Calculated properties

Formula	Space group	System	Theory	Remark	Volume per atom [Å3/atom]	observed
gamma-CuBr	F-43m	-1% biaxial strain in the (111) plane	PBE	-	23	unstrained CuBr (F-43m): volume = 23.09 Å³/atom (diffraction)
NaNbO3	Amm2, No. 38	-	MACE-MPA-0 (machine-learned potential)	-	13	NaNbO3 (Pbcm): volume = 11.88 Å³/atom (diffraction)
PbHfO2S	Pmm2, No. 25	16 GPa	PBE	doubtful	16	-
LuMnHg2	P4/mmm, No. 123	under biaxial strain of -1% in the (100) plane	MACE-MPA-0 (machine-learned potential)	-	21	-